DFT results

Mn2Pd5Cu in Cmmm, #65 was studied in r2SCAN meta-GGA (remark: the magnetic order is undecided), where its total magnetic moment per atom equals 0.00 μB/atom.

Within r2SCAN meta-GGA, AgCuCdSiTe4 in I-4 is found to have a ρ of 5.74 g/cm^3, an energy above the lowest-energy combination of other phases of 5 meV atom⁻¹ and an energy of cohesion of 2.93 eV/atom.

Within HSE06 hybrid DFT, orthorhombic silver aluminium oxide is found to have a mean atomic volume of 12.8 Å³/atom. Measurements on AgAlO2 (Pna21) find a volume of 12.73 Å³/atom (diffraction).

LiSn2Te3 in Immm, #71 was studied in r2SCAN+rVV10, where its median-to-maximum ratio of the plasma frequencies along the three principal axes equals 0.76, its integrated solar absorptance A_sol of an optically flat surface equals 49 %, its visible light transmission (VLT) at 10 nm film thickness equals 19 %, its plasmonic quality factor −ε1/ε2 at 1064 nm equals 0.00, its R(1064 nm) equals 36 % and its reflectance difference between polarizations at 1064 nm equals 6 points.

Within DFT (PBEsol), Ru2FeSi in Fm-3m is found to have a mean atomic volume of 12.4 Å³/atom.

BaPt5Ge2 in Immm, #71 was studied in r2SCAN meta-GGA, where its bulk modulus B0 equals 144 GPa.

Within HSE06+D3, In2SnS in I-42d is found to have a HSE06 maximum zone-center phonon frequency without the non-analytical term correction of 247 cm-1.

Within Boltzmann equation in r2SCAN, with As's mass set to 35.6, zinc blende aluminium arsenide (temperature: 300, mass of: As, mass: 35.6) is found to have an average lattice thermal conductivity at 300 K (BTE, r2SCAN) with the atomic mass of one element changed of 92.10 W/m·K, a largest eigenvalue of κ_lat (r2SCAN, phonon BTE, T = 300 K, one element's mass altered) of 92.10 W/m·K, a r2SCAN BTE phonon thermal conductivity κph in the direction of poorest heat conduction at 300 K, with one element assigned a different mass of 92.10 W/m·K, a ratio of maximum to minimum directional lattice thermal conductivity at 300 K from the Boltzmann transport equation with r2SCAN and an altered atomic mass for one element of 1.00, a κ_lat (avg., isotopically pure, 300 K, r2SCAN-BTE, mass of one element modified) of 92.10 W/m·K and a mean fractional linewidth ⟨Γ/ω⟩ at T = 300 K from the phonon BTE (r2SCAN, one element assigned a different mass) of 0.36 %.

In2SbTe in P4/mmm, #123 was studied in Meep, on r2SCAN, where its 193 nm extinction ratio as a wire-grid polarizer equals 13.3 dB and its WGP transmittance at 193 nm equals 27 %.

Os2Ge3 in P-4c2 was studied in a fit to the RPA's screening (on r2SCAN's bands), where its range-separation parameter equals 1.44 Å⁻¹.

Dy3Cu3Sb4 in I-43d, #220 was studied in DD-r2SCANH (remark: 4f levels left out), where its theoretical Eg equals 0.57 eV.

Ag2BeGeO4 in I-4, #82 was studied in ensemble Monte Carlo (on r2SCAN's valleys corrected by HSE06) (remark: still rising where the simulation ends), where its peak drift velocity vp of electrons at 600 K equals 1.907 10⁷ cm/s.

YZr2N3 in I4/mmm, #139 was studied in isotropic Eliashberg theory in r2SCAN, where its isotropic Eliashberg Tc (r2SCAN, SOC-corrected where applicable) equals 8.2 K.

urea (carbamide) in P-421m, #113 was studied in HSE06 hybrid DFT, where its theoretical Eg equals 6.65 eV. In the lab, CH4ON2 (P-421m) shows an optical gap of 6.18 eV (optical data).

Within r2SCAN meta-GGA, the (11-20) surface of PaPt2Al in P63/mmc is found to have a surface energy σ of 1.80 J m-2.

Within r2SCAN+rVV10, HgSnS in Cmme, #67 is found to have a theoretical Eg of 0.00 eV.